DFT results

At the HSE06 hybrid DFT level, KAg2PO4 in I-42m shows a calculated smallest direct gap of 3.531 eV and a hole mass (harmonic mean over directions) of 1.164 m_e.

According to MACE-MPA-0 (machine-learned potential), BaMgGe in P4/nmm has a volume of 29.2 Å³ per atom. When it is measured, the volume is 28.42 Å³/atom (diffraction).